Task: estimate the PET-OMAD-S (machine-learned potential) result for Si4TaW [Cmmm].
Answer: V/N 13.9 Å³ per atom

Task: estimate the WC result for antiperovskite Co3SnC [Pm-3m] (+1.2% biaxial strain in the (001) plane).
Answer: V/N 11.3 Å³ per atom

Task: estimate the AM05 result for Cl4CuNi [Cmmm] (remark: doubtful: it relaxed to a cell whose proportions differ from the given one's by over 8%).
Answer: V/N 20.8 Å³ per atom

Task: estimate the r2SCAN result for AlAs2In3P2 [Pmm2] (ordered, space group Pmm2).
Answer: V/N 25.6 Å³ per atom

Task: estimate the PBEsol result for ordered Sn0.25Si0.75 [P3m1].
Answer: V/N 23.3 Å³ per atom

Q: What does MACE-MPA-0 (machine-learned potential) give for Li7Mg [P-6m2] (biaxial ε∥ = +1.6%, (0001) plane)?
A: The V/N is 20.6 Å³ per atom.

Q: What does PBE give for CoNi3Si8 [Pm-3m] (biaxial ε∥ = -0.5%, (111) plane)?
A: The V/N is 13.1 Å³ per atom.

Task: estimate the PBE result for CuIrPt [F-43m].
Answer: V/N 15.8 Å³ per atom

Task: estimate the PET-OMat-S+D3(BJ) (machine-learned potential) result for GaIn2P3 [I-4m2].
Answer: V/N 23.7 Å³ per atom

Task: estimate the Stillinger-Weber (force field) result for Cd2HgTe3 [C222].
Answer: V/N 33.9 Å³ per atom

Task: estimate the WC result for Ba2O6SnTi [Fm-3m].
Answer: V/N 13.5 Å³ per atom

Q: What does r2SCAN give for chalcopyrite CdGeP2 [I-42d]?
A: The V/N is 22.5 Å³ per atom.
As measured, it has a volume of 22.15 Å³/atom (diffraction).

Task: estimate the PBEsol result for CdF2H2Zn [Cmmm].
Answer: V/N 11.5 Å³ per atom

Task: estimate the MACE-MPA-0 (machine-learned potential) result for 2H-CuGaO2 [P63/mmc].
Answer: V/N 11.5 Å³ per atom
In the lab, CuGaO2 (R-3m) shows a volume of 11.32 Å³/atom (diffraction).

Task: estimate the PBE result for Co3Rh [Pmm2].
Answer: V/N 11.9 Å³ per atom

Q: What does CHGNet 0.3.0 (machine-learned potential) give for Co4InTl [P-6m2] (external pressure of 6 GPa)?
A: The V/N is 14.1 Å³ per atom.

Task: estimate the vdW-DF2 result for NbS4W [P-6m2].
Answer: V/N 20.9 Å³ per atom

Q: What does PET-MAD-S 1.6+D3(BJ) (machine-learned potential) give for Co3Li2NbO8 [R-3m] (-1% uniaxial strain parallel to [1-100])?
A: The V/N is 9.4 Å³ per atom.

Q: What does CHGNet 0.3.0 (machine-learned potential) give for rhombohedral KNbO3 [R3m] (-1% uniaxial strain parallel to [11-20])?
A: The V/N is 13.7 Å³ per atom.
Experimentally, unstrained KNbO3 (P4mm) has a volume of 12.98 Å³/atom (diffraction).

Q: What does LDA give for O2Si [C2]?
A: The V/N is 17.0 Å³ per atom.
In the lab, O2Si (P3121) shows a volume of 12.56 Å³/atom (diffraction).

Task: estimate the PET-OMat-S (machine-learned potential) result for Mg3Zn2Cd3S8 [Pm].
Answer: V/N 23.4 Å³ per atom

Q: What does PBE give for CdMnO2 [R-3m] (biaxial ε∥ = +2.25%, (0001) plane) (remark: not the ground state)?
A: The V/N is 12.7 Å³ per atom.

Task: estimate the PET-OMat-S (machine-learned potential) result for TaW [Cmmm] (biaxial ε∥ = +2.4%, (001) plane).
Answer: V/N 17.5 Å³ per atom

Q: What does PBEsol give for Ba3Nb2O9Zr [P-3m1]?
A: The V/N is 13.9 Å³ per atom.